Computed values

Q: What does DFT (LDA) give for orthorhombic BN in Fmm2?
A: The softest optical mode frequency at q = 0 (negative if unstable) is 760.4 cm^-1.

Task: estimate the evGW@r2SCAN result for BiScO3 in R3c.
Answer: theoretical Eg (direct) 4.588 eV

Q: What does DFT-HSE06 give for orthorhombic K2PtS2 in Immm?
A: The theoretical energy gap is 2.4 eV.

Q: What does DFT-r2SCAN give for monoclinic RbAgZnS2 in C2/c (on the lattice of RbNaZnS2) (remark: without LO-TO splitting)?
A: The top zone-centre optical mode is 298 cm^-1.

Q: What does MACE-MPA-0 (machine-learned potential) give for tetragonal Ta2SiP3 in P-4m2?
A: The softest optical mode frequency at q = 0 (negative if unstable) is 75.90 cm^-1.

Task: estimate the HSEsol result for monoclinic PdAuZn in Cm.
Answer: atomic volume 15 Å³/atom

Q: What does LC-ωPBE give for cubic Tl2SCl6 in Fm-3m?
A: The theoretical energy gap is 7.5 eV.

Q: What does DFT-r2SCAN give for trigonal HfFe5S6 in P-31m (remark: not the ground state)?
A: The E_form is -0.5 eV atom⁻¹.

Q: What does DFT (LDA) give for Li3CeBi2 in P-3m1 (+1.5% biaxial strain in the (10-10) plane, other dimensions held)?
A: The highest spin magnetic moment among all atomic sites is 0.934 μB.

Q: What does r2SCANh give for rhombohedral Mg2Hg2Se3Te in R3m (+2% biaxial strain in the (11-20) plane, other dimensions held)?
A: The theoretical energy gap is 0.8 eV.

Q: What does PET-MAD-S 1.6 (machine-learned potential) give for KRbAgRhF6 in F-43m?
A: The arithmetic mean of the Voigt and Reuss shear moduli is 12.26 GPa, the Hill-averaged Young's modulus is 34.27 GPa, the highest Gamma-point phonon wavenumber of the calculated cell is 514.1 cm^-1, the Hill-averaged Poisson ratio is 0.397, the longitudinal acoustic velocity (polycrystalline average) is 3.956 km/s and the shear sound speed (polycrystalline) is 1.633 km/s.

Task: estimate the DFT-r2SCAN result for monoclinic GaB3N4 in Pm (on the lattice of ScB3N4) (remark: without LO-TO splitting).
Answer: top zone-centre optical mode 1159 cm^-1

Task: estimate the PET-MAD-S 1.6+D3(BJ) (machine-learned potential) result for triclinic SiGe3S6Se2 in P1 (remark: doubtful: it relaxed to a cell whose proportions differ from the given one's by over 8%).
Answer: arithmetic mean of the Voigt and Reuss shear moduli 6.74 GPa, Hill-averaged Young's modulus 17.49 GPa, highest Gamma-point phonon wavenumber of the calculated cell 548.2 cm^-1, formation energy referenced to the Cm phases of Si2S3Se and Ge2S3Se 2.432 meV per atom and Hill-averaged Poisson ratio 0.297

Task: estimate the SCAN+rVV10 result for tetragonal AgCu5 in P4/mmm.
Answer: density of states within about 0.2 eV of the Fermi energy 0.282 states/eV per atom

Task: estimate the DFT-HSE06 result for orthorhombic V2NiSi2 in Immm (remark: without LO-TO splitting).
Answer: top zone-centre optical mode 557 cm^-1

Q: What does PET-OMat-S (machine-learned potential) give for Ti4NiAu in P4/mmm?
A: The softest optical mode frequency at q = 0 (negative if unstable) is 80.62 cm^-1.

Q: What does DFT-HSE06 give for rhombohedral Zn6HgS6Se in R3m?
A: The D_calc is 4.836 g/cm3, the mean nearest-neighbour distance is 2.362 angstrom, the length of lattice vector a is 3.907 angstrom, the c-axis lattice parameter is 67.34 angstrom and the mean distance d_avg of the 4 nearest atoms from the Zn site is 2.376 angstrom.

Q: What does DFT-r2SCAN give for NbAg4 in I4/m (on the lattice of NbPd4) (remark: without LO-TO splitting)?
A: The top zone-centre optical mode is 233 cm^-1.

Q: What does r2SCAN+D3(BJ) give for monoclinic PtNiS4 in P2/m?
A: The E_form is -0.5 eV atom⁻¹.

Task: estimate the DFT-PBEsol result for monoclinic Ag3In3TeSe5 in Cm.
Answer: D_calc 7.340 g/cm3, mean nearest-neighbour distance 2.743 angstrom, length of lattice vector a 6.908 angstrom, lattice parameter b 11.96 angstrom, c-axis lattice parameter 6.924 angstrom and angle β between the conventional lattice vectors a and c 109.7 °

Q: What does SOGGA give for orthorhombic Zr2TaN3 in Immm?
A: The density of states within about 0.2 eV of the Fermi energy is 0.341 states/eV per atom.

Task: estimate the optPBE-vdW result for tetragonal CuAlSe2 in P4_2/m.
Answer: atomic volume 27 Å³/atom
In experiments on CuAlSe2 (I-42d), the volume is 21.54 Å³/atom (diffraction).

Task: estimate the DFT-HSE06 result for hexagonal RbKNaP in P6_3mc.
Answer: D_calc 2.284 g/cm3, mean nearest-neighbour distance 3.255 angstrom, length of lattice vector a 5.249 angstrom, c-axis lattice parameter 10.88 angstrom and mean distance d_avg of the 3 nearest atoms from the P site 3.031 angstrom

Q: What does DFT-PBEsol give for monoclinic KNaIn2IBr3 in Pm?
A: The E_form is -1.2 eV atom⁻¹.